Simulation summary

| formula | space group | system | experimental value | method | remark | highest Γ-point phonon frequency [cm^-1] |
|---|---|---|---|---|---|---|
| tetragonal barium palladium oxide (Ba₃PdO₄) | I4/mmm | - | - | GGA-PBEsol | without LO-TO splitting | 593 |
| triclinic Ag2 Cs2 Hf1 S1 Se3 | P1 | - | - | GGA-PBEsol | without LO-TO splitting | 349 |
| InAlPSb | P21/m | - | - | r²SCAN | without LO-TO splitting | 393 |
| rock-salt ScN | Fm-3m | +4.5% uniaxial strain along [111] | ScN (Fm-3m): highest zone-centre phonon = 340.7 cm⁻¹ (film, spectroscopic ellipsometry) | LDA | without LO-TO splitting | 298 |